Calculated properties

ordered Na0.5Li0.5Pd3 [C2/m]
functional: LDA
mean density of states in a window of roughly ±0.2 eV centred on EF: 1.168 states/eV per atom

TiIrCo2Si4 [Pm], at 16 GPa
functional: SCAN
mean density of states in a window of roughly ±0.2 eV centred on EF: 0.602 states/eV per atom

Be [P6_3/mmc]
functional: PBE
mean density of states in a window of roughly ±0.2 eV centred on EF: 0.067 states/eV per atom

Ag4CuInSn2 [Pm], -3% biaxial strain parallel to (010)
functional: PBEsol
mean density of states in a window of roughly ±0.2 eV centred on EF: 0.319 states/eV per atom
average in-plane normal stress (+ tensile, − compressive): -2.586 GPa

Ni3Sn4 [C2/m], (001)-plane biaxial strain: +1%, cell clamped out of plane
functional: PBEsol
mean density of states in a window of roughly ±0.2 eV centred on EF: 0.424 states/eV per atom
E(ε) − E(0): 2.685 meV atom⁻¹
average in-plane normal stress (+ tensile, − compressive): 2.473 GPa

GdPtHgCd [F-43m], +1.6% axial strain in the [111] direction
functional: PBE
mean density of states in a window of roughly ±0.2 eV centred on EF: 0.609 states/eV per atom
⟨vF⟩: 6.436 10⁵ m/s
spin polarization near the Fermi level: -2.67 %
highest spin magnetic moment among all atomic sites: 6.969 μB
E(ε) − E(0): 0.701 meV atom⁻¹
uniaxial stress σ (positive in tension): 0.683 GPa

Pt2Si3C3Sn2 [P3m1]
functional: optB86b-vdW
mean density of states in a window of roughly ±0.2 eV centred on EF: 0.287 states/eV per atom

FeAl [Pm-3m], -0.8% biaxial strain parallel to (001)
functional: LDA
mean density of states in a window of roughly ±0.2 eV centred on EF: 1.005 states/eV per atom
⟨vF⟩: 3.353 10⁵ m/s
spin polarization near the Fermi level: -72.61 %
highest spin magnetic moment among all atomic sites: 0.746 μB
E(ε) − E(0): 1.431 meV atom⁻¹
average in-plane normal stress (+ tensile, − compressive): -2.496 GPa
expt.: unstrained FeAl (Pm-3m): ordered moment 0 μB (for Fe)

NbTi2Al6 [C222]
functional: rSCAN
mean density of states in a window of roughly ±0.2 eV centred on EF: 0.991 states/eV per atom

LuYFe4 [F-43m]
functional: r2SCAN+rVV10
mean density of states in a window of roughly ±0.2 eV centred on EF: 0.818 states/eV per atom
spin polarization near the Fermi level: -57.16 %
highest spin magnetic moment among all atomic sites: 2.323 μB

Eu3GaO [Pm-3m]
functional: PBE
remark: doubtful
mean density of states in a window of roughly ±0.2 eV centred on EF: 2.007 states/eV per atom
spin polarization near the Fermi level: 55.72 %

Sc2Hf5ZrN2 [Amm2]
functional: PBEsol
mean density of states in a window of roughly ±0.2 eV centred on EF: 0.615 states/eV per atom

Fe3Si [Fm-3m]
functional: LDA
mean density of states in a window of roughly ±0.2 eV centred on EF: 0.854 states/eV per atom
⟨vF⟩: 2.238 10⁵ m/s
spin polarization near the Fermi level: 1.91 %
highest spin magnetic moment among all atomic sites: 2.477 μB
expt.: ordered moment 2.15 μB (Cu2MnAl type, for Fe, Fe II site)

rock-salt NbC [Fm-3m]
functional: WC
mean density of states in a window of roughly ±0.2 eV centred on EF: 0.365 states/eV per atom
⟨vF⟩: 8.126 10⁵ m/s

CoMnAs2 [Pmn21], at 8 GPa
functional: LDA
mean density of states in a window of roughly ±0.2 eV centred on EF: 0.814 states/eV per atom
spin polarization near the Fermi level: -60.60 %
highest spin magnetic moment among all atomic sites: 1.069 μB

CsCl-type LaHg
functional: revPBE
mean density of states in a window of roughly ±0.2 eV centred on EF: 1.356 states/eV per atom
⟨vF⟩: 3.398 10⁵ m/s

Sr2ZrRuO6 [C2/m]
functional: RPBE
mean density of states in a window of roughly ±0.2 eV centred on EF: 0.280 states/eV per atom
spin polarization near the Fermi level: -99.56 %
highest spin magnetic moment among all atomic sites: 1.413 μB

Co5Ag2Cu [P3m1]
functional: PBE
mean density of states in a window of roughly ±0.2 eV centred on EF: 0.798 states/eV per atom
spin polarization near the Fermi level: -59.93 %
highest spin magnetic moment among all atomic sites: 1.661 μB

L12 MgAg3 [Pm-3m]
functional: LDA (VWN)+SOC
remark: doubtful
mean density of states in a window of roughly ±0.2 eV centred on EF: 0.281 states/eV per atom
⟨vF⟩: 12.53 10⁵ m/s

TaNbAsP [Imm2], under uniaxial strain of +1.6% in the [010] direction, other dimensions fixed
functional: WC
mean density of states in a window of roughly ±0.2 eV centred on EF: 0.153 states/eV per atom
⟨vF⟩: 3.434 10⁵ m/s

rhombohedral Cr2Se3 [R-3], +2.4% biaxial strain in the (0001) plane
functional: optB86b-vdW
remark: doubtful
mean density of states in a window of roughly ±0.2 eV centred on EF: 0.175 states/eV per atom
spin polarization near the Fermi level: 95.49 %

Si4C3Ge [Amm2]
functional: AM05
mean density of states in a window of roughly ±0.2 eV centred on EF: 0.100 states/eV per atom

ordered W0.5Mo0.5N [Pmm2], shear strain of +2.25% between the [010] and [100] directions
functional: LAK
mean density of states in a window of roughly ±0.2 eV centred on EF: 0.504 states/eV per atom
⟨vF⟩: 5.710 10⁵ m/s

Mg2PCl [P-4m2], same cell size and shape as Co2PCl
functional: PBE
mean density of states in a window of roughly ±0.2 eV centred on EF: 0.365 states/eV per atom
⟨vF⟩: 7.062 10⁵ m/s